First-principles data

[r2SCAN+D3(BJ)-ATM] tetragonal Ca3Ga2O6 in I4/mmm, tetragonal, at 6 GPa: V/N = 11.7 Å3/atom
[DFT-r2SCAN] monoclinic Li5CuO4 in C2/m, monoclinic: V/N = 9.4 Å3/atom
[r2SCAN+rVV10] HfTiTe4 in P2/m, at 4.5 GPa: V/N = 26.0 Å3/atom
[PET-OMat-S (machine-learned potential)] orthorhombic Ta3Mn3Ir3Al2Tl in Imm2, orthorhombic, -2.25% (001) biaxial strain: V/N = 14.6 Å3/atom
[DFT-r2SCAN] triclinic Pd3Nb2O8 in P-1, triclinic: V/N = 13.4 Å3/atom
[MACE-MPA-0+D3(BJ) (machine-learned potential)] tetragonal magnesium selenide in P4/nmm, tetragonal (remark: doubtful: it relaxed to a cell whose proportions differ from the given one's by over 8%): V/N = 22.4 Å3/atom
[SevenNet-0 (machine-learned potential)] monoclinic Cu2CdSiSTe3 in Cm, monoclinic: V/N = 26.2 Å3/atom
[BLYP] monoclinic Sn2SSe in Cm, monoclinic (remark: doubtful: it relaxed to a cell whose proportions differ from the given one's by over 8%): V/N = 30.6 Å3/atom
[DFT-PBEsol] rhombohedral BaNiSn2 in R-3m, rhombohedral: V/N = 26.2 Å3/atom
[DFT-HSE06] Ag4CaP2 in R-3m: V/N = 19.0 Å3/atom
[PET-OMat-S (machine-learned potential)] Pt2Au in Fd-3m: V/N = 17.4 Å3/atom
[DFT-r2SCAN] hexagonal RbSrCO3F in P-6m2, hexagonal: V/N = 16.6 Å3/atom [measured: volume 16.65 Å³/atom (293 K, diffraction)]